Benchmark for C14H8S6 (P21/c)

Volume: calculated: r2SCAN+D3(BJ) 12.81 Å³/atom; r2SCAN+D4 12.93 Å³/atom; PET-OMat-S+D3(BJ) (machine-learned potential) 12.89 Å³/atom | experiment: 13.42 Å³/atom (298 K, diffraction)